Crystal & Space group & System & Method & Remark & Result & measured \\
\hline
GeSi2N4 & P21/m & - & r2SCAN & - & mean atomic volume 11.0 A^3/atom & - \\
SrCu$_{2}$SiS$_{4}$ & I-42m & - & r2SCAN & - & crystal density 3.90 g cm⁻³; energy relative to the most stable decomposition products 31 meV/atom; cohesive energy per atom 4.29 eV/atom & SrCu2SiS4 (trigonal): density = 3.825 g/cm³ (from X-ray cell) \\
Cu3Hg2Al3Te8 & P-4 & - & QSGW & - & computed band gap E$_{g}$ 1.71 eV & - \\
Sc$_{24}$GeTe$_{11}$S$_{24}$ & Pmmm & - & LAK & - & crystal density 3.55 g cm⁻³ & - \\
barium erbium niobate & I4/m, No. 87 & - & r2SCAN & - & crystal density 7.03 g cm⁻³; energy relative to the most stable decomposition products -78 meV/atom & - \\
Sc7Hg4B12 & R-3m & (001) surface & r2SCAN & - & surface formation energy 0.40 J/m2 & - \\
BaCdTe2 & Pnma & - & r2SCAN & - & bulk modulus B 28 GPa & - \\
LiMg14InS16 & I4/mmm & - & HSE06 & - & mean atomic volume 17.7 A^3/atom & - \\
Cs$_{14}$Ag$_{7}$Bi$_{6}$AuCl$_{42}$ & P-1 & (10-1) surface plane & r2SCAN & - & surface formation energy 0.21 J/m2 & - \\
Na5InO4 & Pmmn & - & r2SCAN & - & formation energy per atom -1.56 eV/atom & - \\
Ni$_{2}$CuAl & Fm-3m & (331) surface plane & r2SCAN & - & surface formation energy 2.20 J/m2 & - \\
Ba$_{2}$Ge$_{3}$Si & Pnma & - & r2SCAN+rVV10 & - & ECS flatness 1; area fraction of the dominant facet family in the Wulff shape 24 %; weighted surface energy of the Wulff shape 0.63 J/m2; energy of formation for a particle 5 nanometres in size -0.443 eV/atom; Wulff shape sphericity Ψ 0.95 & - \\
Ag2MgHfO4 & C2/c & - & r2SCAN & - & formation energy per atom -2.23 eV/atom & - \\
VMoC & Pna2$_{1}$ & - & r2SCAN & - & rigidity modulus 149 GPa; tensile modulus 381 GPa & - \\
Ni4GaSi7 & P-43m & (221) surface, no spin & PBEsol & - & surface formation energy 1.42 J/m2 & - \\
stillwellite-type BaBPO$_{5}$ & - & - & r2SCAN+rVV10 & - & formation energy per atom -2.95 eV/atom & - \\
Mg11HgB18O39 & P3m1 & - & r2SCAN & - & formation energy per atom -2.69 eV/atom & - \\
Mg2NiRhAs2 & P-4m2 & (100) surface, no spin & r2SCAN & perhaps lowered by a distortion & surface formation energy 0.93 J/m2 & - \\
YFeGe$_{2}$O$_{7}$ & C2/m & ion: Cu, by: interstitial, directions: 1 & r2SCAN+U (on a learned potential's structures, which DFT didn't relax again where its forces were small, with any size correction from that potential's own relaxations) & - & E$_{m}$ (Cu_i, lowest-barrier path) 0.7 eV & - \\
SiOS & Pnma & - & r2SCAN+rVV10 & - & energy gain upon hole self-trapping 0.26 eV; self-trapped hole (STH) level above E$_{v}$ 0.86 eV & - \\
Pb$_{4}$BiMg$_{2}$Nb$_{3}$O$_{20}$ & Cm & - & r2SCAN & - & formation energy per atom -1.90 eV/atom & - \\
TlInSb$_{2}$ & I-42d & - & r2SCAN+rVV10 & - & formation energy per atom -0.03 eV/atom & - \\
Cs$_{2}$MnSe$_{2}$ & Pccm & - & r2SCAN+rVV10 & - & mean atomic volume 42.1 A^3/atom & Cs2MnSe2 (Ibam): volume = 36.33 Å³/atom (diffraction) \\
MgZnBe$_{2}$Te$_{4}$ & I-4 & - & HSEsol & - & formation energy per atom -0.62 eV/atom & - \\